Computed values

HSE06@PBE run on cubic potassium hexafluorosilicate finished: calculated minimum direct energy gap = 9.900 eV; vs measured: optical gap 9.6 eV (powder, 7.3 K, exciton peak in synchrotron VUV luminescence excitation spectrum)
DFT-PBE run on trigonal Cu2Al3 (space group P-3m1), (10-10) facet, 3.6 Å thick finished: density of states within about 0.2 eV of the Fermi energy = 0.568 states/eV per atom